[DFT (r2SCAN)] Mo₃Ge₄Si₂ (space group I4/mmm, #139): atomic volume = 14 Å^3/atom
[r2SCAN+rVV10] ThPd2GeSi (space group I4mm): atomic volume = 18 Å^3/atom
[r2SCAN+rVV10] Ba₃AsN (space group P6₃/mmc, #194): atomic volume = 30 Å^3/atom
[r2SCAN+rVV10] Mg2SnSe4 (space group Pnma): atomic volume = 25 Å^3/atom
[DFT (r2SCAN)] MgIrGa (space group Pnma): atomic volume = 16 Å^3/atom
[r2SCAN+rVV10] Tl₂SeO₃ (space group P3̄m1, #164): atomic volume = 20 Å^3/atom
[DFT (r2SCAN)] KLiSiF6 (space group P42/mmc): atomic volume = 12 Å^3/atom
[DFT (r2SCAN)] cubic Laves phase Au₂Pb: atomic volume = 22 Å^3/atom; vs experiment: volume 20.75 Å³/atom (diffraction)
[DFT (r2SCAN)] BiB₃O₆ (space group R3̄, #148): atomic volume = 12 Å^3/atom; vs experiment: BiB3O6 (C2): volume 11.13 Å³/atom (diffraction)
[DFT (PBE)] B19 MoIr (space group Pmma): atomic volume = 15 Å^3/atom; vs experiment: volume 14.64 Å³/atom (diffraction)
[DFT (r2SCAN)] SmPdSb₂ (space group P4/nmm, #129): atomic volume = 24 Å^3/atom
[DFT (r2SCAN)] Ba₃Lu₂O₅Se (space group P4/mmm, #123): atomic volume = 20 Å^3/atom
[r2SCAN+rVV10] MgGa₂GeO₆ (space group R3, #146): atomic volume = 10 Å^3/atom
[DFT (r2SCAN)] Rb₃LaF₆ (space group P2₁/c, #14): atomic volume = 22 Å^3/atom
[DFT (r2SCAN)] LiPr₂Ni₂ (space group P4/mbm, #127): atomic volume = 22 Å^3/atom
[DFT (r2SCAN)] LiSr₃NbO₆ (space group R3̄c, #167): atomic volume = 14 Å^3/atom
[DFT (r2SCAN)] TaSiSb (space group P4/nmm, #129): atomic volume = 18 Å^3/atom
[r2SCAN+rVV10] NaAg2TaS4 (space group I-42m): atomic volume = 21 Å^3/atom
[r2SCAN+rVV10] ε-ZrH₂: atomic volume = 9 Å^3/atom; vs experiment: volume 9.13 Å³/atom (diffraction)
[DFT (PBEsol)] Ca₂AsBr (space group I4₁/amd, #141): atomic volume = 27 Å^3/atom
[DFT (r2SCAN)] Si₇P₆S₂ (space group Immm, #71): atomic volume = 24 Å^3/atom
[DFT (r2SCAN)] ThGe₂O₆ (space group P3̄1m, #162): atomic volume = 12 Å^3/atom
[DFT (r2SCAN)] Na₂ScO₂F (space group P3̄m1, #164): atomic volume = 12 Å^3/atom
[r2SCAN+rVV10] LiCdPO₄ (space group I4̄, #82): atomic volume = 13 Å^3/atom; vs experiment: LiCdPO4 (Pna21): volume 11.54 Å³/atom (diffraction)
[r2SCAN+rVV10] Mg₂InNbO₆ (space group R3, #146): atomic volume = 11 Å^3/atom
[r2SCAN+rVV10] double perovskite Cs2NaScCl6 (space group Fm-3m): atomic volume = 28 Å^3/atom
[r2SCAN+rVV10] Na₂SnCl₆ (space group R3̄, #148): atomic volume = 25 Å^3/atom
[r2SCAN+rVV10] LiPbIO₆ (space group P312, #149): atomic volume = 11 Å^3/atom
[DFT (r2SCAN)] NaErSe₂ (space group R3̄m, #166): atomic volume = 25 Å^3/atom
[DFT (r2SCAN)] LaTh₃N₅ (space group Cm, #8): atomic volume = 19 Å^3/atom
[DFT (r2SCAN)] TbPtP (space group P6̄m2, #187): atomic volume = 19 Å^3/atom
[DFT (PBE)] cubic antiperovskite Ba₃SbN: atomic volume = 34 Å^3/atom